DFT results

Crystal, Symmetry, System, expt., Theory, Result
Cu2La, P6/mmm, -, -, DFT-PBEsol, bulk modulus B0 76 GPa
B6Sc2Zr, R-3m, -, -, DFT (LDA), density of states within about 0.4 eV of the Fermi energy 0.254 states/eV per atom; polycrystalline shear modulus in the Voigt-Reuss-Hill approximation 228.8 GPa; modulus of elasticity (Hill average) 514.3 GPa; highest Γ-point phonon frequency of the simulation cell 827.6 cm⁻¹; ΔH_mix relative to ZrB2 (P6/mmm) and ScB2 (P6/mmm) -0.597 meV per atom; isotropic Poisson ratio (VRH) 0.124
LiInSi, F-43m, -, -, rVV10, computed minimum direct band gap 0.275 eV
beta-AlNi, -, pressurized to 2.5 GPa, "AlNi (Pm-3m) at ambient pressure: C44 112.1 GPa (single crystal), Poisson's ratio 0.313 (polycrystal, 295 K)", DFT-PBEsol, C44 135.0 GPa; isotropic Poisson ratio (VRH) 0.307; polycrystalline longitudinal elastic wave velocity vl 6.905 km/s; isotropic aggregate VS 3.640 km/s; ΘD (elastic) 535.9 K
half-Heusler GeHfPt, F-43m, "(110) biaxial strain, ε = -1%", -, MACE-MPA-0 (machine-learned potential), E_strained − E_unstrained 3.176 meV per atom; average of the two in-plane principal stresses (tension taken as positive) -2.659 GPa
MgZnO2, P3m1, -2% biaxial strain in the (0001) plane, "MgZnO2 (alloy, P63mc): band gap 4.5 eV (film)", DFT-r2SCAN, computed minimum direct band gap 2.307 eV
ordered KBr0.25Cl0.75, Pm-3m, -, -, DFT-PBE, effective mass of electrons 0.45 m₀
NaCl-type SbY, -, -, -, PET-OMAD-S (machine-learned potential), polycrystalline longitudinal elastic wave velocity vl 4.311 km/s; isotropic aggregate VS 2.408 km/s; ΘD (elastic) 261.1 K